Calculated properties

1T-tin diselenide, sheared by +4.5% between the [11-20] and [1-100] axes; HSE06+D3; calculated direct gap Eg,dir: 1.945 eV; ΔE vs. the undeformed cell: 7.306 meV per atom; shear stress component: 1.798 GPa; vs experiment: unstrained SnSe2 (P-3m1): smallest direct gap = 1.62 eV (optical measurement)
AlNbO4 (aluminum niobate) (P2/c); LDA (remark: without LO-TO splitting); maximum zone-center phonon frequency (no LO-TO splitting): 839 cm-1
CaB2SiO6 (R-3), (11-20) in-plane biaxial strain of -1%; HSE; calculated direct gap Eg,dir: 7.947 eV
LiCdCl3 (Pm-3m); WC; calculated E_gap: 1.76 eV
PbB2HfSe6 (R-3); r²SCAN+rVV10; mh* (harmonic average over directions): 0.514 mₑ
Mn2NiSn (F-43m); GGA-PBEsol (remark: not the ground state); formation enthalpy: 0.07 eV per atom
La2Ni2GeAs (P-6m2); HSE; density of states N(E) averaged over approximately EF ± 0.2 eV: 0.361 states/eV per atom
Sc3Ag2Zn3 (P-62m); GGA-PBEsol; lowest q = 0 optical phonon frequency ν_opt (minus sign if imaginary): 25.11 cm-1
CsRb2NbSe3Te (Cm), uniaxial [010] strain of +3%, laterally clamped; r²SCAN (remark: without LO-TO splitting); maximum zone-center phonon frequency (no LO-TO splitting): 318 cm-1
MgCdZn2O4 (I-4m2); MACE-MPA-0 (machine-learned potential); cell volume per atom: 11.0 Å³ per atom
Ta2CrCu (Fm-3m); r²SCAN; lowest q = 0 optical phonon frequency ν_opt (minus sign if imaginary): 148.2 cm-1
MgCu2SiS4 (I-42m); PET-OMat-S (machine-learned potential); formation enthalpy: -0.71 eV per atom
CuBC4N4 (copper(I) tetracyanoborate) (P-43m), -1.5% axial strain in the [001] direction; HSEsol; lowest q = 0 optical phonon frequency ν_opt (minus sign if imaginary): 86.03 cm-1
MgCd3S3Se (P3m1), at a pressure of 3 GPa; HSE03; calculated E_gap: 1.91 eV
Al4NAs2P (I-4); HSE; formation enthalpy: -0.73 eV per atom
La2YGe (P4/mmm); r²SCAN; formation enthalpy: -0.41 eV per atom